Simulation summary

Crystal, Symmetry, Case, Method, Remark, Result, experiment
Ge2SiN4, Pm, -2% uniaxial strain along [010], HSE, -, calculated minimum direct band gap 4.777 eV, -
tetragonal VLaO₄, #141, "(100) biaxial strain, ε = +2%", r²SCAN, -, volume 16 Å³/atom, unstrained VLaO4 (P21/c): volume = 13.91 Å³/atom (diffraction)
monoclinic Al₂Ga₂InYAs₆, #8, -, GGA-PBEsol, -, volume 25 Å³/atom, -
hexagonal SnIn₂CuO₆, #187, "(0001) biaxial strain, ε = +1%", GGA-PBEsol, -, total magnetic moment per atom 0.1 μB/atom, -
NaLiSiH6, F-43m, +0.5% uniaxial strain along [111], HSE06@PBE, -, calculated minimum direct band gap 2.903 eV, -
alpha-NiS, -, "(0001) biaxial strain, ε = -1%", GGA-PBEsol, -, lowest optical phonon frequency at Γ (imaginary shown as negative) 109.3 cm-1, -
orthorhombic CdPbSSe, #25, -, GGA-PBE, -, volume 27 Å³/atom, -
GaAlO3, R3c, -, GGA-PBEsol, -, mass per unit volume 5.272 g/cm3; ⟨d_NN⟩ 1.885 Å; lattice parameter along the a axis 4.890 Å; c lattice constant 13.20 Å; minimum nearest-neighbour distance for Ga 1.916 Å, -
tetragonal BaGeCl₄, #129, -, rev-vdW-DF2, -, calculated minimum direct band gap 2.926 eV, -
hexagonal Ga₆CuCo, #187, -, PET-OMat-S (machine-learned potential), without LO-TO splitting, maximum zone-center phonon frequency (no LO-TO splitting) 195 cm-1, -
tetragonal ordered Hf₀.₅Ti₀.₅Se₂, #115, -, MACE-MPA-0 (machine-learned potential), -, volume 23 Å³/atom, -
chalcopyrite ZnGeAs2, I-42d, +1.5% biaxial strain in the (001) plane, r²SCAN, -, volume 23 Å³/atom, unstrained ZnGeAs2 (I-42d): volume = 22.40 Å³/atom (diffraction)